Q: What does hybrid DFT (HSE06) give for Lu2MgS4 (lutetium magnesium sulfide) (space group No. 227)?
A: The computed band gap is 2.9 eV.

Q: What does hybrid DFT (HSE06) give for ZnMoTeO6 (space group No. 18)?
A: The computed band gap is 4.2 eV.

Task: estimate the hybrid DFT (HSE06) result for Cs2SnAs2 (cesium tin arsenide) (space group No. 72).
Answer: computed band gap 1.6 eV

Q: What does r2SCAN+rVV10 give for Na4Hg3O4 (space group P4/mmm)?
A: The computed band gap is 0.8 eV.

Q: What does hybrid DFT (HSE06) give for lutetium oxybromide (space group No. 166)?
A: The computed band gap is 5.1 eV.

Task: estimate the r2SCAN+rVV10 result for Cs2Li2CrSe4 (cesium lithium chromium selenide) (space group No. 72).
Answer: computed band gap 0.8 eV

Q: What does hybrid DFT (HSE06) give for KSc2InS4 (space group P2/m)?
A: The computed band gap is 1.4 eV.

When MgGeO3 (Pbca) is measured, the optical gap is 5.68 eV (polycrystal, 295 K, diffuse reflectance).
Q: What does PBE0 give for ilmenite-type magnesium metagermanate?
A: The computed band gap is 6.7 eV.

Q: What does DFT (r2SCAN) give for Y2SnICl (space group No. 10)?
A: The computed band gap is 0.0 eV.

Q: What does hybrid DFT (HSE06) give for CdSO4 (space group Cmcm)?
A: The computed band gap is 5.0 eV.

Task: estimate the DFT (r2SCAN) result for Sr2Fe3O6Cl (space group P21).
Answer: computed band gap 2.4 eV

Q: What does hybrid DFT (HSE06) give for thortveitite (Sc2Si2O7) (space group C2/m)?
A: The computed band gap is 6.4 eV.

Q: What does hybrid DFT (HSE06) give for tellurium disulfide (space group No. 164)?
A: The computed band gap is 0.7 eV.

Task: estimate the hybrid DFT (HSE06) result for Li3Al3O2(CN2)4 (space group No. 164).
Answer: computed band gap 4.8 eV

Q: What does hybrid DFT (HSE06) give for NaMo3Te3 (space group P63/m)?
A: The computed band gap is 0.0 eV.

Task: estimate the hybrid DFT (HSE06) result for YCuOS (space group No. 129).
Answer: computed band gap 2.7 eV

Q: What does hybrid DFT (HSE06) give for Bi2AlO2F5 (space group No. 12)?
A: The computed band gap is 4.7 eV.

Q: What does hybrid DFT (HSE06) give for LiLaTiO4 (space group P4/nmm)?
A: The computed band gap is 4.1 eV.

Q: What does hybrid DFT (HSE06) give for CrV3AsSe3 (space group No. 156)?
A: The computed band gap is 1.0 eV.

Task: estimate the DFT (r2SCAN) result for Ti3Nb2Ni9In5 intermetallic (space group No. 5).
Answer: computed band gap 0.0 eV

Q: What does DFT (r2SCAN) give for indium molybdate (space group No. 146)?
A: The computed band gap is 4.3 eV.

Q: What does r2SCAN+rVV10 give for indium selenide bromide (space group No. 160)?
A: The computed band gap is 1.8 eV.

Q: What does hybrid DFT (HSE06) give for CsCdSbS3 (space group No. 40)?
A: The computed band gap is 3.2 eV.

Task: estimate the DFT (r2SCAN) result for BaAu2Se2 (barium gold selenide) (space group No. 69).
Answer: computed band gap 1.0 eV

Q: What does hybrid DFT (HSE06) give for Cs2AgSbCl6 (space group P4/mmm)?
A: The computed band gap is 0.8 eV.

Q: What does r2SCAN+U give for MnCr2WO8 (space group Imm2)?
A: The computed band gap is 0.6 eV.

Q: What does hybrid DFT (HSE06) give for POF2 (space group No. 4)?
A: The computed band gap is 7.0 eV.

Q: What does PBE+U give for Cs2MnPdCl6 (space group I4/mmm)?
A: The computed band gap is 1.1 eV.

Task: estimate the DD-RSH-CAM result for gamma-lithium aluminate.
Answer: computed band gap 9.1 eV

Task: estimate the r2SCAN+U result for Cs2AuCrCl6 (space group I4/mmm).
Answer: computed band gap 1.1 eV

When Li2W2O7 (P-1) is measured, the optical gap is 4.03 eV (powder, absorption onset in UV-Vis diffuse reflectance).
Q: What does DFT-PBE give for lithium ditungstate (space group No. 44)?
A: The computed band gap is 4.4 eV.

Task: estimate the HSEsol result for BeB2S4 (space group No. 82).
Answer: computed band gap 3.1 eV